{"formula": "EuAu2Al10", "sg": "Cmcm", "xc": "PBE+U", "largest local magnetic moment (spin contribution) [μ_B]": 6.710}
{"formula": "PbZrO₂I₂", "sg": "P4mm", "xc": "PBE+D3(BJ)", "volumetric mass density [g/cm³]": 6.967, "mean nearest-neighbour distance [Å]": 2.576, "cell parameter a [Å]": 3.839, "length of lattice vector c [Å]": 9.449, "average Pb-site bond length (4 nearest neighbors) [Å]": 2.550}
{"formula": "WS2", "case": "sheet", "xc": "revPBE", "VBM depth below vacuum [eV]": 5.6}
{"formula": "Sb₄S₃Se₃", "sg": "Pmc2₁", "case": "uniaxial strain ∥ [001]: +1.2%", "xc": "HSE06@PBE", "remark": "doubtful: the step to a band edge, which was taken from another method's bands, may not hold here", "calculated min. direct gap [eV]": 1.412, "lab value": "Sb4S3Se3 (alloy, Pnma): band gap 1.33 eV (nanostructure, optical absorption)"}
{"formula": "Na4Br3Cl", "sg": "Pm-3m", "xc": "PBE", "V/N [A^3/atom]": 27}
{"formula": "TaRuNi2", "sg": "P4/mmm", "xc": "RPBE", "V/N [A^3/atom]": 13}
{"formula": "TaC", "sg": "P6₃mc", "case": "at the lattice parameters of TaN", "xc": "r2SCAN", "mean nearest-neighbour distance [Å]": 2.040, "average C-site bond length (4 nearest neighbors) [Å]": 2.058}
{"formula": "Au₂ZnSnS₄", "sg": "I-42m", "xc": "r2SCAN", "V/N [A^3/atom]": 23}
{"formula": "Pb₂SSe", "case": "2D sheet, -2% in-plane uniaxial strain perpendicular to the shortest lattice vector", "xc": "r2SCAN", "ΔE vs. the undeformed cell [meV per atom]": 1.443, "uniaxial membrane stress (negative in compression) [N/m]": -0.504}
{"formula": "dhcp Al", "sg": "P63/mmc", "case": "+3% biaxial strain in the (0001) plane", "xc": "MEAM (force field)", "remark": "without LO-TO splitting", "maximum zone-center phonon frequency (no LO-TO splitting) [cm-1]": 317}
{"formula": "V₂FeAu", "sg": "P4/mmm", "xc": "PBE", "net spin moment [μB/atom]": 0.1}
{"formula": "Mn₂ZnS₃", "sg": "C2/c", "xc": "HSE03", "remark": "not the ground state", "net spin moment [μB/atom]": 1.7}